Simulation summary

ScInGa2O6 (R3) by SevenNet-l3i5 (machine-learned potential) -> volume 11.3 Å³/atom
Ga5AlP6 (Cm, monoclinic) by GGA-PBE -> volume 20.9 Å³/atom
InScAl2O6 (R3) by SevenNet-l3i5 (machine-learned potential) -> volume 10.3 Å³/atom
GeSi3 (R3m) by PET-MAD-S 1.6 (machine-learned potential) -> volume 20.8 Å³/atom
BiAs (C2/m) by GGA-PBE -> volume 29.4 Å³/atom
ordered InGaSb0.5As0.5Bi (R3m, rhombohedral) by r²SCAN -> volume 32.1 Å³/atom
CoNiAl2 (P2_1, monoclinic) by MEAM (force field) -> volume 12.5 Å³/atom
GeI2 (R-3m) by rVV10 -> volume 36.8 Å³/atom; vs experimental value: GeI2 (P-6m2): volume 32.94 Å³/atom (diffraction)
LaScO3 (P21/m) by GGA-PBEsol -> volume 15.6 Å³/atom; vs experimental value: LaScO3 (Pnma): volume 13.31 Å³/atom (diffraction)
MgZn3O4 (Amm2) by SevenNet-0 (machine-learned potential) -> volume 12.9 Å³/atom
ThOSe (P4/nmm) by GGA-PBEsol -> volume 18.6 Å³/atom; vs experimental value: volume 19.10 Å³/atom (diffraction)
CoNi2Cu (P4mm) by PET-OMat-S (machine-learned potential) -> volume 11.0 Å³/atom
wurtzite CdS by r²SCAN -> volume 25.4 Å³/atom; vs experimental value: volume 25.12 Å³/atom (diffraction)
α-V2O5 (Pmmn, orthorhombic) by r²SCAN -> volume 12.6 Å³/atom; vs experimental value: volume 12.91 Å³/atom (diffraction)
BaAl2B2O7 (R32) by GGA-PBE -> volume 15.2 Å³/atom
LaPd2As2 (Fmmm, orthorhombic) by r²SCAN -> volume 19.6 Å³/atom
VNbS4 (Cmmm, orthorhombic) by GGA-PBEsol -> volume 18.2 Å³/atom
Hf2ZrSnO8 (Cm, monoclinic) by SevenNet-l3i5 (machine-learned potential) -> volume 14.4 Å³/atom
cuprite-type Ag2O by PET-OMAD-S (machine-learned potential) -> volume 17.4 Å³/atom; vs experimental value: volume 17.98 Å³/atom (diffraction)
CdZn4Se5 (R3m) by GGA-PBE -> volume 24.6 Å³/atom
La4Hf2ZrO12 (R-3, rhombohedral) by GGA-PBEsol -> volume 13.5 Å³/atom
TaHfCo3Ga (P-6m2) by GGA-PBE -> volume 13.8 Å³/atom
ordered LiBr0.5Cl0.5 (P4/mmm, tetragonal) by MACE-MPA-0 (machine-learned potential) -> volume 19.2 Å³/atom
Zn2SSe (R3m) by GGA-PBE -> volume 22.3 Å³/atom